| compound | symmetry | case | theory | remark | result | experiment |
|---|---|---|---|---|---|---|
| CuAu-ordered In0.5Ga0.5P | P-4m2 | - | PBEsol+D3(BJ) | - | calculated direct gap Eg,dir 0.717 eV | In0.5Ga0.5P (alloy, F-43m): band gap 1.98 eV |
| Ta2O5 | Cm | +1.5% [010]/[001] shear strain | DFT-PBEsol | - | directionally averaged hole effective mass (harmonic mean) 2.284 mₑ; strain-induced change in total energy 0.562 meV atom⁻¹; shear stress component 0.935 GPa | - |
| In5AlN6 | P31m | - | WC | - | calculated direct gap Eg,dir 0.233 eV | - |
| TiSnPb2O6 | Imm2 | - | LAK | - | directionally averaged hole effective mass (harmonic mean) 0.714 mₑ | - |
| Ge3As4 | Fd-3m | - | PET-OMAD-S (machine-learned potential) | - | lowest ω_opt(Γ) (< 0 if imaginary) -38.04 cm⁻¹ | - |
| Zr2GeSiO8 | I-4 | +0.8% uniaxial strain parallel to [100] | HSE06@PBE | - | calculated bandgap 5.97 eV | - |
| BiNb6Sb | Pm-3 | - | PET-MAD-S 1.6 (machine-learned potential) | - | lowest ω_opt(Γ) (< 0 if imaginary) 89.35 cm⁻¹ | - |
| moganite (SiO2) | - | - | WC | doubtful: it includes the strain energy of another functional's geometry | enthalpy of formation -2.84 eV atom⁻¹ | SiO2 (alpha, P3121): formation enthalpy -910.94 kJ/mol, or -3.1471 eV/atom (298 K) |
| SnSrTi2O6 | Fm-3m | - | MACE-MPA-0 (machine-learned potential) | - | enthalpy of formation -2.83 eV atom⁻¹ | - |
| TiSi2O6 | C2 | +2% isotropic strain within the (100) plane | HSE06+D3(BJ)-ATM | - | calculated direct gap Eg,dir 6.117 eV | - |
| hexagonal close-packed Mg | - | -1.6% isotropic strain within the (11-20) plane | EAM (force field) | - | average volume per atom 22.3 Å3/atom | unstrained Mg (P63/mmc): volume 23.79 Å³/atom (diffraction) |
| Sn2NbTiO6 | I4mm | -1.5% biaxial strain in the (001) plane | DFT-PBEsol | - | average volume per atom 12.9 Å3/atom | - |